Simulation summary

silver fluorophosphate (Ag₂PO₃F) [C2/c] by r2SCAN -> theoretical least direct gap 1.39 eV
SrLa2O4 [Fd-3m] by r2SCAN -> theoretical least direct gap 4.25 eV
BNa₂O₃Rb [Pmmn] by r2SCAN -> theoretical least direct gap 4.09 eV
Cu₂LaO₂ScSe₂ [P4mm] by r2SCAN -> theoretical least direct gap 1.41 eV
silver thioaluminate (AgAlS₂) [P3m1] by r2SCAN -> theoretical least direct gap 2.40 eV [measured: AgAlS2 (I-42d): band gap 3.13 eV (single crystal, room-temperature gap)]
BMgNaO₃ [C2/c] by r2SCAN -> theoretical least direct gap 4.60 eV
As₂Mn₂Sr [I4/mmm] by r2SCAN -> theoretical least direct gap 0.93 eV
SrPtF6 [P-31c] by r2SCAN -> theoretical least direct gap 3.20 eV, theoretical band gap with spin-orbit coupling 3.01 eV
CsP4N7 [Pnma] by r2SCAN -> theoretical least direct gap 4.38 eV
Ba₄GaO₈Ta [Cmmm] by r2SCAN -> theoretical least direct gap 3.81 eV, theoretical band gap with spin-orbit coupling 3.79 eV
La₂O₇ScTa [Imma] by r2SCAN -> theoretical least direct gap 4.01 eV, theoretical band gap with spin-orbit coupling 3.89 eV
Ag2IrF6 [C2/m] by r2SCAN -> theoretical least direct gap 0.36 eV